Volume, by material and method

### C5H5CuN6O (P21/c)
| source | value | notes |
|---|---|---|
| r2SCAN+rVV10 | 9.98 Å³/atom | calculated |
| lab | 10.86 Å³/atom | 298 K, diffraction |

### C2H2BClF3N (P-1)
| source | value | notes |
|---|---|---|
| rVV10 | 12.16 Å³/atom | calculated |
| r2SCAN+D3(BJ)-ATM | 12.21 Å³/atom | calculated |
| HSE06+D3(BJ) | 12.84 Å³/atom | calculated |
| r2SCAN+D3(BJ) | 12.12 Å³/atom | calculated |
| r2SCAN+rVV10 | 11.84 Å³/atom | calculated |
| lab | 12.98 Å³/atom | 173 K, diffraction |

### Fe3Sn (P63/mmc)
| source | value | notes |
|---|---|---|
| WC | 13.31 Å³/atom | calculated |
| CHGNet 0.3.0 (machine-learned potential) | 14.17 Å³/atom | calculated |
| MACE-MPA-0 (machine-learned potential) | 14.18 Å³/atom | calculated |
| SevenNet-0 (machine-learned potential) | 13.87 Å³/atom | calculated |
| r²SCAN | 14.16 Å³/atom | calculated |
| SevenNet-l3i5 (machine-learned potential) | 13.92 Å³/atom | calculated |
| PBEsol | 13.19 Å³/atom | calculated |
| OFR2 | 13.56 Å³/atom | calculated |
| lab | 13.98 Å³/atom | diffraction |

### Yb3S2F4 (I4/mmm)
| source | value | notes |
|---|---|---|
| r²SCAN | 15.35 Å³/atom | calculated |
| PBE | 15.86 Å³/atom | calculated |
| lab | 15.48 Å³/atom | diffraction |

### C6H12Br2N4NiO2 (P21/c)
| source | value | notes |
|---|---|---|
| r2SCAN+rVV10 | 10.91 Å³/atom | calculated |
| lab | 11.40 Å³/atom | 223 K, diffraction |

### BaCu2V2O8 (I-42d)
| source | value | notes |
|---|---|---|
| r²SCAN | 12.81 Å³/atom | calculated |
| r2SCAN+U | 12.83 Å³/atom | calculated |
| lab | 12.72 Å³/atom | diffraction |

### Yb2PdGe6 (Cmce)
| source | value | notes |
|---|---|---|
| r²SCAN | 19.99 Å³/atom | calculated |
| lab | 19.70 Å³/atom | 293 K, diffraction |

### C5H4Cl2N2O (Pna21)
| source | value | notes |
|---|---|---|
| r2SCAN+rVV10 | 11.9 Å³/atom | calculated |
| lab | 12.48 Å³/atom | 100 K, diffraction |